Simulation summary

Q: What does optB86b-vdW give for Cd at the In position in HInO2 [No. 198] (site fraction 1/8)?
A: The calculated widest gap near the Fermi level is 1.628 eV and the calculated gap between filled and empty levels is 0.000 eV.
When undoped HInO2 (phase not stated) is measured, the band gap is 3.7 eV.

Task: estimate the HSE06 result for O at the Cl position in KCl (doped with 6.25% oxygen) (remark: doubtful: differences from other cells or methods may come from unequal k-meshes, smearings or other settings).
Answer: calculated widest gap near the Fermi level 3.337 eV and calculated gap between filled and empty levels 3.337 eV
Measurements on undoped KCl (Fm-3m) find an optical gap of 7.8 eV (lowest absorption peak).

Q: What does HSE06 give for Si at the Ga position in Ag2GaAlO4 [No. 82] (site fraction 1/4)?
A: The calculated widest gap near the Fermi level is 1.847 eV and the calculated gap between filled and empty levels is 0.000 eV.

Q: What does HSE06 give for Cd at the Ga position (6-fold site) in alpha-Ga4GeO8 [No. 12] (site fraction 1/8) (remark: doubtful: a hybrid seldom loses a moment, so this one has probably kept a false state from its start)?
A: The calculated widest gap near the Fermi level is 3.340 eV, the calculated gap between filled and empty levels is 0.000 eV, the net spin moment of the cell is 0.000 μB and the largest spin moment on one atom is 0.002 μB.

Q: What does PBEsol0 give for Mg3VO4 [No. 13]?
A: The calculated widest gap near the Fermi level is 3.984 eV, the calculated gap between filled and empty levels is 3.984 eV and the largest spin moment on one atom is 2.331 μB.

Q: What does r2SCAN+D3(BJ) give for N at the O position in BeCdO2 [No. 122] (doped with 5% nitrogen)?
A: The calculated widest gap near the Fermi level is 1.001 eV and the calculated gap between filled and empty levels is 1.001 eV.

Task: estimate the r2SCAN0 result for Sb at the Te position (site 2 of 4) in Cd5ZnSe2Te4 [No. 156] (site fraction 1/16) (remark: doubtful: a missing or small moment may come from starting with too little spin, or none).
Answer: calculated widest gap near the Fermi level 0.940 eV, net spin moment of the cell 0.000 μB and largest spin moment on one atom 0.000 μB

Q: What does DD-RSH-CAM give for MgCd2STe2 [No. 8]?
A: The calculated widest gap near the Fermi level is 2.115 eV and the calculated gap between filled and empty levels is 2.115 eV.

Task: estimate the HSE06 result for a neutral As vacancy in CdIn2SiAs4 [No. 121] (supercell of 32 atoms).
Answer: calculated widest gap near the Fermi level 0.508 eV and calculated gap between filled and empty levels 0.000 eV

Task: estimate the HSE06 result for a neutral H vacancy in Rb2KCoH6 [Fm-3m] (40-atom cell).
Answer: calculated widest gap near the Fermi level 2.767 eV, calculated gap between filled and empty levels 2.767 eV, net spin moment of the cell 1 μB and largest spin moment on one atom 0.850 μB

Q: What does PBEsol give for a neutral O vacancy (next to 2 Ta and 1 Ti) in MgTiTa2O8 [No. 5] (supercell of 48 atoms)?
A: The calculated widest gap near the Fermi level is 2.254 eV and the calculated gap between filled and empty levels is 0.536 eV.

Task: estimate the HSE06 result for Cu at the Si position in β-Lu2Si2O7 (site fraction 1/6).
Answer: calculated widest gap near the Fermi level 4.007 eV, calculated gap between filled and empty levels 1.984 eV, net spin moment of the cell 3 μB and largest spin moment on one atom 1.176 μB
In experiments on undoped Lu2Si2O7 (C2/m), the optical gap is 7.15 eV (10 K, exciton peak in synchrotron VUV luminescence excitation).

Task: estimate the PBEsol0 result for Br at the S position (site 3 of 4) in HfZrS2Se2 [No. 156] (site fraction 1/12) (remark: doubtful).
Answer: calculated widest gap near the Fermi level 0.849 eV, net spin moment of the cell 0.500 μB and largest spin moment on one atom 0.102 μB

Q: What does DD-r2SCANH give for a neutral Pu-on-Na antisite defect (site 2 of 3) in Na5PuO6 [No. 12] (supercell of 36 atoms)?
A: The calculated widest gap near the Fermi level is 3.680 eV, the calculated gap between filled and empty levels is 3.680 eV, the net spin moment of the cell is 10 μB and the largest spin moment on one atom is 2.911 μB.

Q: What does DD-RSH-CAM give for Ge at the Al position in HAlSO5 [No. 15] (site fraction 1/4) (remark: doubtful)?
A: The calculated widest gap near the Fermi level is 3.962 eV.

Q: What does HSE06 give for Rb2As2SSe3 [P1]?
A: The calculated widest gap near the Fermi level is 2.303 eV and the calculated gap between filled and empty levels is 2.303 eV.

Q: What does r2SCAN+rVV10 give for Cr at the Ga position in zinc-blende GaN (site fraction 1/27)?
A: The calculated widest gap near the Fermi level is 1.430 eV and the calculated gap between filled and empty levels is 0.000 eV.
In the lab, undoped GaN (zincblende, F-43m) shows a band gap of 3.3 eV (0 K).

Task: estimate the HSE06 result for a neutral O vacancy (2-fold site) in La2Zr2O5Te2 [No. 139] (supercell of 33 atoms).
Answer: calculated widest gap near the Fermi level 1.678 eV and calculated gap between filled and empty levels 1.678 eV

Task: estimate the LDA result for As at the Se position (site 1 of 2) in BeCdSe2 [No. 26] (site fraction 1/16).
Answer: calculated widest gap near the Fermi level 1.341 eV and calculated gap between filled and empty levels 0.000 eV

Q: What does HISS give for Ga at the Si position (site 1 of 2) in Y2Si2O7 [No. 11] (site fraction 1/8)?
A: The calculated widest gap near the Fermi level is 5.291 eV, the calculated gap between filled and empty levels is 2.106 eV, the net spin moment of the cell is 1 μB and the largest spin moment on one atom is 0.461 μB.

Q: What does HSEsol give for Zr at the Mo position (site 1 of 2) in β-MgMoO4 [No. 12] (site fraction 1/4)?
A: The calculated widest gap near the Fermi level is 2.240 eV, the calculated gap between filled and empty levels is 2.001 eV, the net spin moment of the cell is 2 μB and the largest spin moment on one atom is 0.822 μB.
In the lab, undoped MgMoO4 (C2/m) shows a band gap of 4.97 eV (single crystal, optical absorption edge).

Task: estimate the HSE06+D3(BJ) result for HfSn3S3Se5 [P3m1].
Answer: calculated widest gap near the Fermi level 1.060 eV and calculated gap between filled and empty levels 1.060 eV

Task: estimate the HSE06 result for In at the Si position in Mg3ZnSi2O8 [No. 164] (site fraction 1/6).
Answer: calculated widest gap near the Fermi level 4.795 eV, calculated gap between filled and empty levels 0.492 eV, net spin moment of the cell 1 μB and largest spin moment on one atom 0.243 μB

Q: What does HSE06 give for Si at the N position (next to 1 Al, 2 Ga and 1 In) in InGaAlN3 [No. 9] (doped with 4.17% silicon)?
A: The calculated widest gap near the Fermi level is 0.901 eV, the calculated gap between filled and empty levels is 0.901 eV, the net spin moment of the cell is 1 μB and the largest spin moment on one atom is 0.255 μB.

Task: estimate the DD-r2SCANH result for Mg2Cd4SeTe5 [No. 25].
Answer: calculated widest gap near the Fermi level 2.362 eV and calculated gap between filled and empty levels 2.362 eV

Task: estimate the PBEsol result for Mg at the Ga position (site 3 of 6) in Ga6AlN2P5 [No. 8] (site fraction 1/12).
Answer: calculated widest gap near the Fermi level 0.593 eV and calculated gap between filled and empty levels 0.000 eV

Q: What does HSE06 give for a neutral Mg vacancy in Mg2Cr3GaS8 [No. 166] (supercell of 28 atoms) (remark: not the ground state)?
A: The calculated widest gap near the Fermi level is 0.851 eV, the calculated gap between filled and empty levels is 0.174 eV, the net spin moment of the cell is 16 μB and the largest spin moment on one atom is 3.058 μB.

Q: What does r²SCAN give for Se at the Br position (4-fold site) in CsPbBr3 [No. 63] (site fraction 1/18)?
A: The calculated widest gap near the Fermi level is 2.419 eV and the calculated gap between filled and empty levels is 0.000 eV.

Q: What does DD-r2SCANH give for Cl at the O position (2-fold site) in Ba3CaGe2O8 [No. 164] (site fraction 1/16) (remark: doubtful)?
A: The calculated widest gap near the Fermi level is 3.110 eV.

Q: What does r2SCAN+rVV10 give for Co at the Ga position in GaS [No. 166] (site fraction 1/14)?
A: The calculated widest gap near the Fermi level is 0.757 eV and the calculated gap between filled and empty levels is 0.458 eV.
Experimentally, GaS (3-layer polytype, R-3m) has a band gap of 2.55 eV (film, room-temperature photoluminescence).

Task: estimate the r²SCAN result for neutral interstitial Li in CrPSe4 [No. 2] (supercell of 36 atoms).
Answer: calculated widest gap near the Fermi level 0.704 eV and calculated gap between filled and empty levels 0.000 eV

Q: What does DD-r2SCANH give for 4H-ZnS?
A: The calculated widest gap near the Fermi level is 4.009 eV and the calculated gap between filled and empty levels is 4.009 eV.
When it is measured, the band gap is 3.85 eV (4H).